First-principles data

r²SCAN+D4 run on double perovskite Ba2CoWO6 finished: average volume per atom = 13.2 Å^3/atom [measured: volume 13.33 Å³/atom (diffraction)]